Calculations on tetragonal AuNaC2 (P4/mmm, tetragonal) with PBEsol+D3(BJ) yield a volume of 17.0 Å³ per atom. Calculations on HfTiTe4 (P2/m) (at 1.5 GPa) with rVV10 yield a volume of 28.4 Å³ per atom. With PBEsol+U, we obtain for monoclinic PbTa2O6 (lead metatantalate) (C2/m, monoclinic) a volume of 14.7 Å³ per atom. Calculations on cubic Ag3Pt (Pm-3m, cubic) with DFT-r2SCAN yield a volume of 16.6 Å³ per atom. With SevenNet-l3i5 (machine-learned potential), we obtain for tetragonal Ag2YBa (P4/mmm, tetragonal) a volume of 29.6 Å³ per atom. Calculations on monoclinic GaIn3P2Sb2 (C2, monoclinic) (+1% equibiaxial strain in (100)) with MACE-MPA-0 (machine-learned potential) yield a volume of 29.4 Å³ per atom. With r2SCAN+SOC, we obtain for orthorhombic IrTi5 (Cmmm, orthorhombic) a volume of 16.0 Å³ per atom. With vdW-DF-C09, we obtain for monoclinic MoTi2Te6 (C2/m, monoclinic) a volume of 25.6 Å³ per atom. With WC, we obtain for rhombohedral CuAlO2 (copper aluminum oxide) (R-3m, rhombohedral) a volume of 9.2 Å³ per atom. As measured, CuAlO2 (R-3m) has a volume of 10.04 Å³/atom (diffraction). With DFT-r2SCAN, we obtain for trigonal In6NP2As3 (P3m1, trigonal) (-1% equibiaxial strain in (0001)) a volume of 24.9 Å³ per atom. With DFT-r2SCAN, we obtain for rhombohedral Mo3Fe3Ge2 (R32, rhombohedral) a volume of 13.9 Å³ per atom. Calculations on monoclinic SnCuLaS3 (P2_1/m, monoclinic) (+1% equibiaxial strain in (001)) with DFT-PBEsol yield a volume of 23.0 Å³ per atom. Calculations on rhombohedral Hg3Cd2Te5 (R3m, rhombohedral) with DFT-HSE06 yield a volume of 35.3 Å³ per atom. With DFT-PBEsol, we obtain for hexagonal SiGe (P-6m2, hexagonal) a volume of 21.2 Å³ per atom. Calculations on tetragonal Al2GaInN4 (P-42m, tetragonal) (at 5 GPa) with DFT (LDA) yield a volume of 11.2 Å³ per atom. With SevenNet-0+D3(BJ) (machine-learned potential), we obtain for orthorhombic Al2KF7 (Cmmm, orthorhombic) a volume of 11.2 Å³ per atom. With DFT-PBEsol, we obtain for tetragonal Al4CuMo3 (P4/mmm, tetragonal) a volume of 14.4 Å³ per atom. Calculations on pyrochlore scandium disilicate (-3% equibiaxial strain in (111)) with rigid-ion Morse (force field) yield a volume of 9.7 Å³ per atom. As measured, unstrained Sc2Si2O7 (C2/m) has a volume of 11.47 Å³/atom (diffraction). With DFT-HSE06, we obtain for hexagonal Ni2Si3 (P6_3/mmc, hexagonal) a volume of 12.8 Å³ per atom. With DFT-r2SCAN, we obtain for orthorhombic GeSiO4 (Cmmm, orthorhombic) (-2% equibiaxial strain in (001)) a volume of 8.3 Å³ per atom. With PET-OMat-S (machine-learned potential), we obtain for cubic TaCs3S4 (I-43m, cubic) a volume of 39.2 Å³ per atom. In the lab, TaCs3S4 (Pnma) shows a volume of 35.46 Å³/atom (153 K, diffraction). Calculations on monoclinic WAs2 (tungsten diarsenide) (C2/m, monoclinic) (uniaxial [010] strain of +2%) with DFT-HSE06 yield a volume of 16.9 Å³ per atom. Calculations on fergusonite lanthanum niobate (-1.2% equibiaxial strain in (001)) with DFT-PBEsol yield a volume of 13.4 Å³ per atom. As measured, unstrained LaNbO4 (C2/c) has a volume of 13.95 Å³/atom (diffraction). With DFT-PBEsol, we obtain for anatase-type ZrO2 (I41/amd) (at 4 GPa) a volume of 13.9 Å³ per atom. When ZrO2 (P21/c) at ambient pressure is measured, the volume is 11.70 Å³/atom (diffraction). With PET-MAD-S 1.6 (machine-learned potential), we obtain for orthorhombic SbGa2NAs2 (Imm2, orthorhombic) (remark: doubtful: it relaxed to a cell whose proportions differ from the given one's by over 8%) a volume of 20.7 Å³ per atom. Calculations on orthorhombic AlZn2LaGe (Imm2, orthorhombic) with DFT-r2SCAN yield a volume of 19.6 Å³ per atom. With vdW-DF3-opt2, we obtain for rhombohedral LiNbO2 (lithium niobite) (R3m, rhombohedral) a volume of 9.6 Å³ per atom. When LiNbO2 (P63/mmc) is measured, the volume is 9.66 Å³/atom (diffraction). With DFT-PBEsol, we obtain for alpha-sodium cobalt oxide (+1% equibiaxial strain in (0001)) a volume of 9.4 Å³ per atom. Calculations on wurtz-stannite Cu2MgSiS4 with DFT-r2SCAN yield a volume of 18.6 Å³ per atom. In the lab, it shows a volume of 18.83 Å³/atom (293 K, diffraction). Calculations on InGaSe2Te (Cm) (-2.25% biaxial strain in the (001) plane) with optPBE-vdW yield a volume of 28.7 Å³ per atom. With optPBE-vdW, we obtain for tetragonal RbCs3S2 (P-4m2, tetragonal) a volume of 44.3 Å³ per atom. Calculations on niobium germanium carbide MAX phase (P6_3/mmc, hexagonal) with vdW-DF2 yield a volume of 15.4 Å³ per atom.